Calculated properties

PET-OMat-S (machine-learned potential) predicts that Y3In4Al2 [C2/m] has an atomic volume of 24.0 A^3/atom.
r2SCAN gives Ag2HgSiS4 [Pmn21] an atomic volume of 22.4 A^3/atom.
PBEsol predicts that MoWCoAl6 [P2] has an atomic volume of 14.4 A^3/atom.
PBEsol gives TiAgAl3 [P3m1] an atomic volume of 17.8 A^3/atom.
r2SCAN predicts that Mg2HfZrIr2Ga2 [P-4m2] has an atomic volume of 17.0 A^3/atom.
r2SCAN gives Ir5CuAl4 [P4/mmm] an atomic volume of 13.3 A^3/atom.
HSE06 predicts that Hg7Al [Fm-3m] has an atomic volume of 24.5 A^3/atom.
EAM (force field) gives Ti5Co4Ag [P4/mmm] (+1.5% uniaxial strain along [110]) (remark: doubtful: it relaxed to a cell whose proportions differ from the given one's by over 8%) an atomic volume of 15.0 A^3/atom.
PET-MAD-S 1.6 (machine-learned potential) gives Sn2S [P63/mmc] an atomic volume of 24.7 A^3/atom.
r2SCAN gives Cd5ZnSe5Te [P3] an atomic volume of 28.7 A^3/atom.
MACE-MPA-0 (machine-learned potential) gives Zn5HgSe3Te3 [P3m1] an atomic volume of 27.9 A^3/atom.
r2SCAN gives WCo3 [P-6m2] (remark: doubtful) an atomic volume of 12.3 A^3/atom. Measurements on WCo3 (P63/mmc) find a volume of 11.69 Å³/atom (diffraction).